Calculated properties

- Zn<sub>2</sub>Ni<sub>2</sub>TiSiO<sub>8</sub> in Imm2: rigid-ion Morse (force field) S-wave velocity of the polycrystalline material 4.012 km s⁻¹, Debye temperature derived from elastic moduli 618.2 K
- orthorhombic NiSi(001) surface in Pnma, thickness t = 11.2 Å: WC (remark: doubtful: it includes the strain energy of another functional's geometry) surface energy γ 2.22 J m-2
- V-Cr compound VCr in Pm-3m, nickel atom occupying a chromium lattice site (Ni<sub>Cr</sub>), 1 out of 16: GGA-PBEsol lattice parameter a 2.876 Å, average distance from the dopant site to its 8 nearest neighbors 2.513 Å, ΔV/V (per-atom volumes) -0.139 %
- TaWS<sub>2</sub>Se<sub>2</sub> in P3m1, neutral sulfur vacancy (V<sub>S</sub>) (next to 3 W), simulation box of 24 atoms: r²SCAN+D3(BJ) average DOS within approximately ±0.4 eV of the Fermi level 0.377 states/eV per atom
- FeCoNi in I4mm, (100) surface, 5.0 Å film: LDA average DOS within approximately ±0.2 eV of the Fermi level 1.313 states/eV per atom, spin polarization P close to the Fermi level -73.06 %, highest spin magnetic moment among all atomic sites 2.892 μ_B
- wurtzite ZnS(11-20) surface, thickness t = 7.7 Å: LDA CBM depth below vacuum 3.99 eV; vs experiment: ZnS (phase not stated): electron affinity 3.9 eV (300 K)
- Sb<sub>4</sub>As<sub>3</sub>Br<sub>3</sub> in C2/m, ultrathin sheet, thickness 1 layer: PBE+D3(BJ) cleavage energy 0.37 J m-2
- Na2IrO3 in C2/m: GGA-PBE average DOS within approximately ±0.4 eV of the Fermi level 0.453 states/eV per atom, spin polarization P close to the Fermi level -45.39 %, highest spin magnetic moment among all atomic sites 0.625 μ_B; vs experiment: ordered moment 0.22 μB (for Ir, zigzag order, neutron diffraction)
- Fe-Co-Ni compound FeCo<sub>2</sub>Ni<sub>3</sub> in C2/m, (100)-oriented surface, thickness t = 6.0 Å: GGA-PBEsol average DOS within approximately ±0.2 eV of the Fermi level 1.177 states/eV per atom, spin polarization P close to the Fermi level -75.28 %, highest spin magnetic moment among all atomic sites 2.813 μ_B
- NbPbS<sub>2</sub> (niobium lead sulfide) in P6<sub>3</sub>/mmc, iodine atom occupying a sulfur lattice site (I<sub>S</sub>), 1 out of 16: r²SCAN lattice parameter a 3.386 Å, c-axis lattice parameter 18.16 Å, average distance from the dopant site to its 3 nearest neighbors 2.791 Å, ΔV/V (per-atom volumes) 2.267 %
- 2H-ZnSe: PBE0@PBE calculated E<sub>g</sub> 3.13 eV; vs experiment: band gap 2.8 eV (wurtzite)
- In<sub>3</sub>GaAlP<sub>2</sub>As<sub>3</sub> in Cm: GGA-PBEsol m<sub>e</sub>* 0.04 m_0
- K2SeS2 in Cmc21: HSE06+D3(BJ) (remark: doubtful: it includes the strain energy of another functional's geometry) enthalpy of mixing ΔH<sub>mix</sub> from the Cmc21 end members K<sub>2</sub>S<sub>3</sub> and K<sub>2</sub>Se<sub>3</sub> -7.193 meV atom⁻¹
- ordered WSe<sub>0.75</sub>Te<sub>1.25</sub> in Pm: PBE+D3(BJ) average DOS within approximately ±0.4 eV of the Fermi level 0.268 states/eV per atom
- zinc blende GaAs: vdW-DF-cx modulus of rigidity (Hill average) 39.96 GPa, VRH-averaged elastic modulus E 99.64 GPa, c<sub>11</sub> 102.7 GPa, c<sub>12</sub> 46.99 GPa, c<sub>44</sub> 50.91 GPa, Poisson's ratio (Hill) 0.247; vs experiment: shear modulus 46.6 GPa, Young's modulus 117 GPa, C11 118.1 GPa (zincblende, single crystal, pure), C12 53.84 GPa (zincblende, single crystal, 298 K, adiabatic), C44 59.4 GPa (zinc blende, 300 K), Poisson's ratio 0.24
- L10 NiFe in P4/mmm, (110) surface, 5.3 Å film: GGA-PBE magnetic moment per atom 1.73 Bohr magnetons per atom
- hexagonal LiO in P6<sub>3</sub>/mmc, neutral lithium vacancy (V<sub>Li</sub>) (site 1 of 2), 32-site supercell, μ_Li at the Li-rich limit: r²SCAN defect formation enthalpy ΔH<sub>f</sub> 4.03 eV
- SnPb2S3 in Immm: PET-OMAD-S (machine-learned potential) V/N 25.0 Å3/atom
- ZrBeSi (zirconium beryllium silicide) in Cmcm, neutral silicon vacancy (V<sub>Si</sub>), +0.75% biaxial strain in the (10-10) plane of the ordered structure, 24-atom supercell: SCAN calculated occupied-unoccupied gap 0.000 eV
- C14 SrMg2 in P63/mmc: GGA-PBE average DOS within approximately ±0.4 eV of the Fermi level 0.782 states/eV per atom
- ordered Ga<sub>0.5</sub>Al<sub>0.5</sub>P in P-4m2: LDA V/N 20.1 Å3/atom
- rock salt HfC in Fm-3m, neutral carbon vacancy (V<sub>C</sub>), simulation box of 32 atoms: LDA average DOS within approximately ±0.4 eV of the Fermi level 0.190 states/eV per atom
- vacancy-ordered double perovskite Rb<sub>2</sub>SnCl<sub>6</sub>: SevenNet-0 (machine-learned potential) bulk modulus B 7 GPa
- Al3P2As in I-4m2, (100) surface, 7.9 Å film: GGA-PBEsol E<sub>vac</sub> − E<sub>VBM</sub> 5.57 eV